When the (1 1 0) surface of β-GaN (6.4 Å film) is calculated with PBEsol+D3(BJ), the electron affinity is 4.33 eV. Experiment gives GaN (wurtzite, P63mc) an electron affinity of 4.1 eV (298 K).
We ran r2SCAN+D3(BJ) on a 2D form of 6R-PbI₂ (space group #166) (4 layers) and found that its electron affinity is 3.68 eV.
When a thin (110)-oriented layer of ThSiO₄ (about 13 Å thick, with Se for the outermost O) is calculated with r2SCAN meta-GGA, the electron affinity is 3.74 eV.
When a 2D form of 3R-MoSSe (space group #160) (2 layers) is calculated with r2SCAN meta-GGA (remark: doubtful), the electron affinity is 3.68 eV.
We ran DFT (PBEsol) on the (110) surface of In2Si2O7 (space group C2/m) (10.4 Å film) and found that its electron affinity is 5.07 eV.
When the (010) surface of BaCa2F6 (space group Immm) (5.8 Å film) is calculated with PBE+D3, the electron affinity is 2.00 eV.
When a 2D form of ordered W₀.₅Mo₀.₅Te₂ (space group #51) (1 layer) is calculated with vdW-DF2, the electron affinity is 4.32 eV.
We ran r2SCAN meta-GGA on the (010) surface of Ga3AlN4 (space group Cm) (7.9 Å film) and found that its electron affinity is 3.61 eV.
When the (110) surface of zinc-blende GaSb (space group F-43m) (10.8 Å film) is calculated with rev-vdW-DF2, the electron affinity is 4.29 eV. In experiments on it, the electron affinity is 4.06 eV (single crystal, (110) face, photoelectric threshold minus gap).
We ran HSE06@PBE on a sheet of Hf3ZrSe8 (space group P2/m) (2 layers) and found that its electron affinity is 4.75 eV.
We ran PBE+rVV10L on the (101̄0) surface of Mg₂ZnO₃ (magnesium zinc oxide) (space group #164) (7.8 Å film) and found that its electron affinity is 4.08 eV.
We ran PW91 on a 2D form of ordered Sn₀.₅Ge₀.₅S and found that its electron affinity is 3.92 eV.
When the (0 1 0) surface of AlB₃N₂P₂ (space group #8) (7.6 Å film) is calculated with rSCAN, the electron affinity is 4.01 eV.
When a 2D form of Ge₂CO₂ (space group #119) (5 layers) is calculated with PBE+D2, the electron affinity is 5.99 eV.
We ran r2SCAN meta-GGA on the (0 0 1) surface of rutile-type CaBr₂ (8.8 Å film) and found that its electron affinity is 1.88 eV.
When a 2D form of SnPtS₂Se₂ (space group #6) (2 layers) is calculated with r2SCAN+rVV10 (remark: doubtful), the electron affinity is 4.57 eV.
When the (0 0 1) surface of AlTaO₄ (aluminum tantalum oxide) (space group #12) (12.4 Å film) is calculated with r2SCAN meta-GGA, the electron affinity is 2.84 eV.
When the (0 0 1) surface of ordered Zr₀.₅Ti₀.₅O₂ (space group #13) (10.2 Å film) is calculated with WC, the electron affinity is 3.80 eV.
We ran PBE0@PBE on the (1 1 0) surface of SiO₂ (space group #82) (6.3 Å film) and found that its electron affinity is 3.85 eV. Experiment gives SiO2 (amorphous) an electron affinity of 0.9 eV (298 K).
When the (112̄0) surface of LiGaAsI (space group #160) (12.4 Å film) is calculated with HSE06@PBE, the electron affinity is 3.77 eV.
When the (112̄0) surface of ordered AlP₀.₅As₀.₅ (space group #156) (7.9 Å film) is calculated with HSE06@PBE, the electron affinity is 3.63 eV.
When a sheet of Mo2S3Te (space group Cm) (2 layers) is calculated with r2SCAN+D3(BJ) (remark: doubtful), the electron affinity is 5.56 eV.
We ran PBE+D3(BJ) on a 2D form of monoclinic InSe (2 layers) and found that its electron affinity is 3.96 eV. As measured, InSe (layered, R3m) has an electron affinity of 4.45 eV (few layers).
We ran HSE06@PBE on the (1 1 0) surface of chalcopyrite AgAlSe₂ (space group #122) (8.4 Å film) and found that its electron affinity is 3.74 eV.